Calculated properties

With GLLB-SC, we obtain for MgZn₃STe₂Se (space group No. 25) a directionally averaged hole effective mass (harmonic mean) of 0.366 m_e. Calculations on ScSi₂TaO₈ (space group No. 82) with PET-OMAD-S (machine-learned potential) yield an elastic tensor component C44 of 85.84 GPa, a νH of 0.304, a polycrystalline longitudinal sound velocity of 7.890 km s⁻¹, a vt (polycrystal) of 4.183 km s⁻¹ and a θD from elastic constants of 661.0 K. With rev-vdW-DF2, we obtain for fergusonite lanthanum niobate (space group No. 15) (remark: doubtful: it includes the strain energy of another functional's geometry) a formation energy per atom of -3.29 eV atom⁻¹. With rVV10, we obtain for MgGa₂Se₄ (magnesium gallium selenide) (space group No. 166) a bulk modulus B of 36 GPa. Calculations on InBr₂I (space group No. 194) (on the lattice of GaBr2I) with TPSS yield a calculated smallest valence-to-conduction band gap at the same k-point of 0.897 eV. Calculations on ScZrIr₂ (space group No. 123) with r²SCAN yield an average volume per atom of 17.2 Å^3/atom. With PBEsol+D3(BJ), we obtain for KMg₂Cd₂As₃ (space group No. 166) an average volume per atom of 23.8 Å^3/atom. Experiment gives HfGeO4 (I41/a) a volume of 10.34 Å³/atom (diffraction). Calculations on HfGeO₄ (hafnium germanate) (space group No. 141) with MS1 yield an average volume per atom of 11.6 Å^3/atom. With HSE06, we obtain for Nb₅Al (space group No. 65) a D(E) averaged from about 0.2 eV below to about 0.2 eV above EF of 0.747 states/eV per atom. Calculations on In2AlBAs4 (space group Amm2) with PBEsol+D3(BJ) yield a calculated bandgap of 0.00 eV. Calculations on Al₅P₂As₃ (space group No. 119) (at 6 GPa) with r²SCAN+D4 yield a total (electronic + ionic) dielectric constant of 9.5. Calculations on SnGe4Si (space group Imm2) with LDA yield a bulk modulus B of 70 GPa. Calculations on ScAu₄ (space group No. 87) (+2.4% uniaxial strain along [110]) with SG4 yield a lowest zone-centre optic mode frequency (negative when imaginary) of 78.51 cm^-1. With HISS+SOC, we obtain for BaGa2Sn3 (space group P6/mmm) (remark: doubtful: the k-mesh, or the interpolation on it, may be too coarse) a D(E) averaged from about 0.2 eV below to about 0.2 eV above EF of 0.282 states/eV per atom. Experimentally, unstrained Li2O (Fm-3m) has a band gap of 8.0 eV (single crystal). Calculations on Li2O (space group Fm-3m) (+4.5% uniaxial strain along [111], other dimensions held) with HSE06@PBE yield a calculated bandgap of 6.54 eV. With HSE12s, we obtain for NbCoSi2 (space group P4/nmm) an average volume per atom of 13.4 Å^3/atom.